r2SCAN+rVV10 run on Sb3Te2S2 in C2/m finished: density = 5.49 g/cm³, energy above competing phases = 120 meV/atom, cohesive energy = 2.86 eV/atom, states at Fermi level = 0.24 per eV per atom
r2SCAN run on Zr2Fe3Ni in R-3m finished: formation energy = -0.21 eV/atom
r2SCAN run on Mg12O11 in P4/mmm finished: density = 3.45 g/cm³, energy above competing phases = 49 meV/atom, cohesive energy = 5.05 eV/atom, states at Fermi level = 0.02 per eV per atom
BEEF-vdW run on Gd2Ge2O7 in P41212 finished: largest atomic moment = 6.82 μB, magnetisation = 0.00 T, lead of parallel spins over the best other order = -2 meV per magnetic atom
r2SCAN run on Ni3ZnN in Pm-3m, (100) surface, no spin finished: surface energy = 1.62 J/m2
HSE06, as a correction to r2SCAN+rVV10 run on BaSrZnGaPO3 in P4/nmm, (001) surface finished: ionisation energy by HSE06 = 2.19 eV, electron affinity by HSE06 at the most stable face = 0.39 eV
r2SCAN+rVV10 run on Na2Se2 in P63/mmc finished: formation energy = -1.00 eV/atom; vs experiment: formation enthalpy = -193.9 kJ/mol for NaSe (reaction calorimetry in liquid ammonia)
r2SCAN+rVV10 run on ordered NaSe0.5S0.5 in P-3m1, (10-11) facet finished: surface energy = 0.46 J/m2
r2SCAN+rVV10 run on K24Mg3HgI32 in Pm-3m finished: volume = 44.4 Å³/atom
r2SCAN run on TiSi8N12 in Pm, (100) facet finished: surface energy = 2.13 J/m2
r2SCAN run on Li3Mn3O8 in P4332 finished: density = 3.94 g/cm³, energy above competing phases = 43 meV/atom, cohesive energy = 4.72 eV/atom
HSE06 run on LiCuMg2Te2I2 in P-421m finished: net magnetic moment = 0.00 μB/atom
HSE06+D3 run on LiCu2PSe4 in I-4 finished: net magnetic moment = 0.00 μB/atom
r2SCAN run on Fe3Rh4Al in Im-3m finished: formation energy = -0.47 eV/atom
r2SCAN run on Rb2Hf5TaN9 in Cm finished: volume = 15.1 Å³/atom
r2SCAN+U+rVV10 run on CdV2F12 in P21 finished: shear modulus = 10 GPa, Young's modulus = 27 GPa
r2SCAN run on KFe10Ge4As in P4/m finished: formation energy = 0.03 eV/atom
the study of a defect in HSE06 (with r2SCAN's lattice and size correction) run on BaSrAlSbO6 in F-43m, O vacancy defect (Vac_O) finished: defect's donor level by HSE06, below the conduction-band bottom = 1.59 eV, distance of the anion vacancy's deepest level from a band edge, by HSE06 = 1.61 eV
r2SCAN run on LaHf2NbN4 in P21/m finished: volume = 12.7 Å³/atom
DD-r2SCANH with spin-orbit coupling run on SrCa2GeS4 in P3m1 finished: excess of the least direct gap over the band gap by DD-r2SCANH = 0.00 eV
r2SCAN run on Co24Al5 in I-43m, (100) surface finished: surface energy = 2.24 J/m2
r2SCAN run on Heusler ScPt2Al, (331) facet finished: surface energy = 1.39 J/m2
r2SCAN run on Ni21Cd2In4SbN7 in P4/mmm finished: formation energy = -0.10 eV/atom
r2SCAN+U run on K18Ni10Sn11O40 in P1 (remark: the magnetic order is undecided) finished: magnetisation = 0.04 T, lead of parallel spins over the best other order = 0.0 meV per magnetic atom
r2SCAN run on IrCu17P9 in I-4m2 finished: net magnetic moment = 0.00 μB/atom
rev-vdW-DF2 run on HgXe35 in P-6m2 finished: net magnetic moment = 0.00 μB/atom
r2SCAN run on BaCa2H5F in P321 finished: formation energy = -1.20 eV/atom
PBEsol run on AlTi6O3 in P63/mmc, (10-12) facet finished: surface energy = 2.09 J/m2
r2SCAN+rVV10 run on Bi3AsTe3 in P21/m finished: bulk modulus = 29 GPa
r2SCAN+rVV10 run on CdF2·H2O in C2 finished: volume = 10.4 Å³/atom
r2SCAN run on Mn2FeAl in Pmma, (112) facet finished: surface energy = 1.76 J/m2
r2SCAN+rVV10 run on LaLuSe3 in Cmcm, (023) facet finished: surface energy = 0.82 J/m2